| formula | space group | functional | remark | result | experimental value |
|---|---|---|---|---|---|
| ScInS3 | #36 | HSEsol | - | calculated least direct gap 2.84 eV; calculated band gap with spin-orbit coupling 2.74 eV; density 3.64 g/cm³; energy above competing phases 45 meV/atom | - |
| Cs2Cu2TiTe4 | #21 | DFT-HSE06 | - | calculated least direct gap 2.01 eV | - |
| NaGeSbO5 | #15 | DFT-HSE06 | - | calculated least direct gap 4.18 eV | - |
| Zn4Ta2O9 | P-3c1 | DFT-HSE06 | - | calculated least direct gap 4.90 eV; density 7.73 g/cm³; energy above competing phases 49 meV/atom | - |
| HfSnO4 | P2/c | r2SCANh | - | calculated least direct gap 5.19 eV; calculated band gap with spin-orbit coupling 5.13 eV; density 8.33 g/cm³; energy above competing phases 30 meV/atom | - |
| K3GaS3 | P21/c | DFT-HSE06 | - | calculated least direct gap 4.01 eV; calculated band gap with spin-orbit coupling 3.89 eV | - |
| Nd2Zr2O7 | Fd-3m | DFT-HSE06 | 4f levels left out | calculated least direct gap 5.17 eV; calculated band gap with spin-orbit coupling 5.12 eV | - |
| CaAg2(CO3)2 | #148 | DFT-HSE06 | - | calculated least direct gap 3.82 eV | - |
| MgAs2 | #98 | DFT-HSE06 | - | calculated least direct gap 1.49 eV | - |
| silver arsenate | #218 | DFT-HSE06 | - | calculated least direct gap 1.39 eV | band gap 1.55 eV (powder, diffuse reflectance) |
| ZnPtO3 | #148 | DFT-HSE06 | - | calculated least direct gap 3.45 eV | - |
| barium monoferrite (BaFe2S4) | I4/m | DFT-HSE06 | - | calculated least direct gap 2.66 eV | - |
| lanthanum copper oxysulfide | #129 | HSE06+D3 | - | calculated least direct gap 2.88 eV; density 6.47 g/cm³; energy above competing phases -64 meV/atom | band gap 3.14 eV (tetragonal, direct), density 6.14 g/cm³ (measured density) |
| MgCoO2 | P4/mmm | r2SCAN+U | - | calculated least direct gap 3.24 eV | - |
| Sc4TeS5 | #12 | DFT-HSE06 | - | calculated least direct gap 0.52 eV | - |
| Sr3Y4O9 | #155 | DFT-HSE06 | - | calculated least direct gap 4.95 eV | - |